First-principles data

HSE06 gives Co2HfSi2W [P-4m2] a theoretical Eg of 0.98 eV. DD-r²SCANH with spin-orbit coupling gives Bi2S3 [C2/m] a theoretical Eg of 1.33 eV. In the lab, Bi2S3 (orthorhombic, Pnma) shows a band gap of 1.3 eV. HSE06 gives δ-GaSe a theoretical Eg of 1.86 eV. Measurements on GaSe (P63mc) find a band gap of 3.0 eV (film, 2 layers, 77 K, scanning tunnelling spectroscopy). HSEsol gives GaLaN2 [P3_121] a theoretical Eg of 3.82 eV. G0W0 with spin-orbit coupling predicts that B4BaBe4O21Si4Sr2 [Pmn2_1] has a theoretical Eg of 9.47 eV. r²SCAN+rVV10 predicts that Os2PoTe3 [R-3] has a theoretical Eg of 0.00 eV. HSE06+D3 predicts that BrGaSe [Pnnm] has a theoretical Eg of 3.22 eV. r2SCAN gives AlAs2Ge2LiSi7 [R3m] a theoretical Eg of 0.00 eV. HSE06 gives Zr(TeO3)2 [P21/c] a theoretical Eg of 4.86 eV. r2SCAN predicts that La2Y5Ac4ScO18 [P21/c] has a theoretical Eg of 4.91 eV. HSE06 predicts that CsNbO6W [Cc] has a theoretical Eg of 4.45 eV. In experiments on CsNbO6W (alloy, Fd-3m), the band gap is 3.5 eV (diffuse reflectance). PBE0 gives BaSr7Ac8Ga8Ti8O48 [F-43m] a theoretical Eg of 5.62 eV. r2SCAN gives FeGe4Mn3 [R3] a theoretical Eg of 0.00 eV. HSE06 gives HgGaAlSiAs4 [I-4] a theoretical Eg of 1.51 eV. HSE06 gives Nb2VO6 [P42/mnm] a theoretical Eg of 0.75 eV. HSE06 predicts that Hf3TiO8 [I-42m] has a theoretical Eg of 5.16 eV.